Task: estimate the OFR2 result for Pd5Ni (P4/mmm).
Answer: net moment 0.4 μB per atom

Q: What does LDA give for MoFe2InN (molybdenum iron indium nitride) (P4/mmm)?
A: The net moment is 0.8 μB per atom.

Q: What does LDA give for MnV4W intermetallic (F-43m)?
A: The net moment is 0.3 μB per atom.

Q: What does r²SCAN give for RbCrF6 (R-3) (-2.4% biaxial strain in the (0001) plane)?
A: The net moment is 0.1 μB per atom.

Q: What does PBEsol give for tetragonal copper nitroprusside (FeCuC5N6O) (+2.4% biaxial strain in the (001) plane, other dimensions held)?
A: The net moment is 0.1 μB per atom.

Task: estimate the r2SCAN+D3(BJ) result for HfV2SSe5 (P3m1).
Answer: net moment 0.2 μB per atom

Task: estimate the AM05 result for MnPd5P (P4/mmm) (on the lattice of MnNi5P).
Answer: net moment 0.6 μB per atom
Experimentally, unstrained MnPd5P (anti-CeCoIn5-type tetragonal, P4/mmm) has a saturation moment per atom of 0.5714 μB (powder, 2 K, isothermal magnetization).

Q: What does rVV10+U give for CoCrO3 (cobalt chromium oxide) (R-3)?
A: The net moment is 0.8 μB per atom.

Q: What does HSE06 give for 1T-CrSe2?
A: The net moment is 0.8 μB per atom.

Q: What does PBEsol give for CoP2O6 (P-31m) (on the lattice of CoAs2O6)?
A: The net moment is 0.3 μB per atom.

Q: What does optB88-vdW+U+SOC give for antiperovskite Gd3AlC (-1.2% biaxial strain in the (001) plane)?
A: The net moment is 4.2 μB per atom.

Q: What does AM05 give for Zr2TiAuN (zirconium titanium gold nitride) (P4/mmm)?
A: The net moment is 0.1 μB per atom.